Calculated properties

PBEsol run on half-Heusler LiZnP, -3% (111) biaxial strain finished: lowest optical-branch frequency at the BZ center (negative for an imaginary mode) = 238.1 cm^-1
PET-OMat-S (machine-learned potential) run on BaAg2Si2 in I4/mmm, +2% (110) biaxial strain finished: lowest optical-branch frequency at the BZ center (negative for an imaginary mode) = 63.86 cm^-1
PBEsol run on Mg3Cu2In in P4/mmm, -0.75% (001) biaxial strain finished: lowest optical-branch frequency at the BZ center (negative for an imaginary mode) = 58.70 cm^-1
PBEsol run on Ba5P4 in Cmce, -1.5% (001) biaxial strain finished: lowest optical-branch frequency at the BZ center (negative for an imaginary mode) = 26.72 cm^-1
PBEsol run on CsKAg2ZrS4 in P2, -1.2% (010) biaxial strain finished: lowest optical-branch frequency at the BZ center (negative for an imaginary mode) = 30.18 cm^-1, average high-frequency dielectric constant = 5.011, long-wavelength refractive index n∞ averaged over polarisation directions = 2.239
PBEsol run on AlN in P4_2/mnm, at 3 GPa finished: lowest optical-branch frequency at the BZ center (negative for an imaginary mode) = 136.7 cm^-1, κl,avg (300 K) = 223.3 W/(m·K), κL (⊥ c, 300 K) = 192.6 W/(m·K), c-axis phonon thermal conductivity κph at room temperature = 284.7 W/(m·K), isotopically pure lattice thermal conductivity κ_pure at room temperature, averaged over x, y and z = 223.5 W/(m·K); vs experimental value: AlN (P63mc) at ambient pressure: thermal conductivity 285 W/(m K) (295 K), thermal conductivity 170 W/(m K) (packaging material); AlN (wurtzite, P63mc) at ambient pressure: thermal conductivity 2.85 W/(cm K) (300 K, highest measured value)
r2SCAN+D3(BJ)-ATM run on Li4OCl2 in I4/mmm finished: lowest optical-branch frequency at the BZ center (negative for an imaginary mode) = 134.8 cm^-1, average high-frequency dielectric constant = 2.893, long-wavelength refractive index n∞ averaged over polarisation directions = 1.701, optical birefringence (extraordinary minus ordinary) = -0.004
MACE-MPA-0 (machine-learned potential) run on WRh2Cu in I4/mmm finished: lowest optical-branch frequency at the BZ center (negative for an imaginary mode) = 114.3 cm^-1
PBEsol run on InAl3P2Sb2 in Cm, strained +2.25% in shear between [010] and [001] finished: lowest optical-branch frequency at the BZ center (negative for an imaginary mode) = 41.57 cm^-1
HSE06 run on Mg2BeHg3Se3Te3 in Cm finished: lowest optical-branch frequency at the BZ center (negative for an imaginary mode) = 30.34 cm^-1
r2SCAN+D3(BJ) run on Ag2SnBr6 in R-3, at 4 GPa finished: lowest optical-branch frequency at the BZ center (negative for an imaginary mode) = 28.74 cm^-1
PBEsol run on PdNiGa2 in P4/mmm finished: lowest optical-branch frequency at the BZ center (negative for an imaginary mode) = 91.83 cm^-1, phonon-induced electrical resistivity parallel to the basal plane at room temperature = 23.24 μΩ cm, 300 K lattice-scattering resistivity along c = 26.21 μΩ cm, electron-phonon coupling constant λ = 0.846, 300 K electron mean free path = 3.703 nm